ordered BeTe0.5Se0.5 in No. 122 by r2SCAN+rVV10 -> E_f -0.68 eV/atom
SiTe2 in No. 14 by HSE06+D3 -> calculated band gap Eg 0.98 eV
Zn4AsS2Cl in No. 82 by hybrid DFT (HSE06) -> calculated direct gap Eg^dir 2.60 eV, calculated band gap with SOC 2.54 eV, crystallographic density Dx 4.15 g/cm^3, energy above the lowest-energy combination of other phases 31 meV per atom
Pd3AsS5 in No. 14 by DFT (r2SCAN) -> net spin moment 0.00 Bohr magnetons per atom
Sc4SbS2 in Cmcm by DFT (r2SCAN) -> net spin moment 0.00 Bohr magnetons per atom
SnTe in No. 40 by r2SCAN+rVV10 -> average volume per atom 32.1 Å³ per atom; vs measured: SnTe (Fm-3m): volume 31.45 Å³/atom (diffraction)
Mn2Co8Ir10B in No. 187 by DFT (r2SCAN) -> site magnetic moment (max.) 3.65 Bohr magnetons, Js 0.00 T, magnitude of the spin polarisation P at the Fermi energy 0.00 %, energy of the lowest non-ferromagnetic order relative to the ferromagnetic state -36 meV per magnetic atom
Mg26TiO27 in No. 225 by DFT (r2SCAN) -> crystallographic density Dx 3.65 g/cm^3, energy above the lowest-energy combination of other phases 29 meV per atom, crystal binding energy relative to isolated atoms 5.27 eV/atom
LiB6C in No. 38, interstitial H atom by r2SCAN+rVV10, against HSE06's band edges -> donor transition level below the conduction band minimum 1.01 eV, distance of the deepest charge transition level from the closer band edge 1.01 eV
CsTi18B18O6N6 in No. 189 by r2SCAN+rVV10 -> crystallographic density Dx 4.50 g/cm^3, energy above the lowest-energy combination of other phases 24 meV per atom, crystal binding energy relative to isolated atoms 6.82 eV/atom, N(EF) 0.19 per eV per atom
LaNi3Ge3 in No. 129, (105)-oriented surface, no spin by DFT (r2SCAN) -> γ_surf 1.01 J/m²
ThNH in No. 129, neutral vacancy on the N sublattice, N-rich by DFT (r2SCAN) -> E_form 3.91 eV
Zr8Rh4Cu4InSn7 in No. 3 by DFT (r2SCAN) -> E_f -0.67 eV/atom
Ta9Hg3N4 in No. 162 by DFT (r2SCAN) -> average volume per atom 15.0 Å³ per atom
wulfenite (PbMoO4) in No. 88, (101)-oriented surface by DFT (r2SCAN) -> γ_surf 0.32 J/m²
Cd4Zn12Se15 in I-43m by DFT (r2SCAN) -> net spin moment 0.00 Bohr magnetons per atom